DFT results

crystal	symmetry	system	theory	result	experimental value
Ag2Si2Sr	I4/mmm	-	r2SCAN meta-GGA	density of states within about 0.2 eV of the Fermi energy 0.286 states/eV per atom	-
Mg5S5SeSn	Pm	-	DFT (PBEsol)	atomic volume 19.0 Å³ per atom	-
Ga3LaZn	I-4m2	sheared by +3.6% between the [100] and [001] axes	AM05	density of states within about 0.2 eV of the Fermi energy 0.265 states/eV per atom	-
AgCoW2	Pmm2	under 6 GPa pressure	DFT-LDA	density of states within about 0.2 eV of the Fermi energy 0.813 states/eV per atom; average band velocity magnitude at EF 3.315 10⁵ m/s	-
BrISn	Pnma	+1.5% (001) biaxial strain	HSE06 hybrid DFT	calculated bandgap 2.99 eV	-
AlHfNi	P-62m	under uniaxial strain of -2.4% in the [1-100] direction	DFT (PBEsol)	density of states within about 0.2 eV of the Fermi energy 0.483 states/eV per atom; uniaxial stress (+ tensile, − compressive) -1.627 GPa	-
CuMo5	C2/m	-	r2SCAN meta-GGA	enthalpy of formation 0.33 eV per atom	-
AlMg2NaSe4	I-42m	at the lattice parameters of Mg2AgAlSe4	HSE06 hybrid DFT	calculated bandgap 3.76 eV	-
BiINdO4Sb	I4/mmm	-	DFT (PBEsol)	atomic volume 17.9 Å³ per atom	-
Ga2Mg2S2Se3	P-3m1	-	r2SCAN+D3(BJ)	enthalpy of formation -1.17 eV per atom	-
C40 Si2Ta	P6_422	under uniaxial strain of -1% in the [11-20] direction	HSE06 hybrid DFT	calculated bandgap 0.00 eV	unstrained Si2Ta (P6422): band gap 0 eV (a metal, no gap)
SrZrTeO6	P312	-	PBE0	calculated Eg^dir 5.452 eV	-